* IrRhPt10 in I4/mmm: HSEsol average volume per atom 14.6 Å3/atom
* SnGeSi in P-3m1, +1.5% biaxial strain in the (0001) plane: r2SCAN meta-GGA average volume per atom 26.2 Å3/atom
* CoO2 in R-3m: vdW-DF2 average volume per atom 10.7 Å3/atom; vs observed: CoO2 (Cm): volume 10.12 Å³/atom (diffraction)
* Ge7Sb in R3m, No. 160: HSEsol average volume per atom 19.8 Å3/atom
* Hg4SiGe3Te4 in P3m1, No. 156, -0.75% equibiaxial strain in (0001): r2SCAN+SOC average volume per atom 27.4 Å3/atom
* Mg2Hg2S3Se in R3m, No. 160: r2SCAN meta-GGA average volume per atom 25.1 Å3/atom
* Sr4Pd4Sb3As in Imm2, No. 44: DFT (PBEsol) average volume per atom 25.7 Å3/atom
* Ta2RhSi2 in P4/mbm, No. 127: DFT (PBEsol) average volume per atom 14.6 Å3/atom
* BeZn4SeTe4 in Imm2, No. 44: DFT (PBEsol) average volume per atom 25.5 Å3/atom
* MgV2O6 in C2/m, No. 12, -3.6% uniaxial deformation along [100]: r2SCAN meta-GGA (remark: doubtful: a label or description may not fit the structure that was computed) average volume per atom 12.5 Å3/atom; vs observed: unstrained MgV2O6 (C2/m): volume 11.28 Å³/atom (diffraction)
* InGa5P3Sb3 in P3m1, No. 156, -2% equibiaxial strain in (11-20): DFT (PBEsol) average volume per atom 24.5 Å3/atom
* Ca4PBiO in I4mm: SevenNet-0 (machine-learned potential) average volume per atom 24.9 Å3/atom
* Ta5Co in P4/mmm, No. 123: DFT (PBEsol) average volume per atom 16.4 Å3/atom
* Rb2Pb2S3 in C2/m, No. 12: r2SCAN meta-GGA average volume per atom 34.0 Å3/atom
* V5Mo in C2/m: HSE06 hybrid DFT (remark: doubtful: it relaxed to a cell whose proportions differ from the given one's by over 8%) average volume per atom 13.4 Å3/atom
* Y2Rh2PbSi in Imma, No. 74: HSE06 hybrid DFT average volume per atom 21.0 Å3/atom